Benchmark for Tc2As3 (P-1)

Volume. Calculations give 16.04 Å³/atom with HSE06 and 16.54 Å³/atom with r²SCAN. Experiment gives 16.36 Å³/atom (diffraction).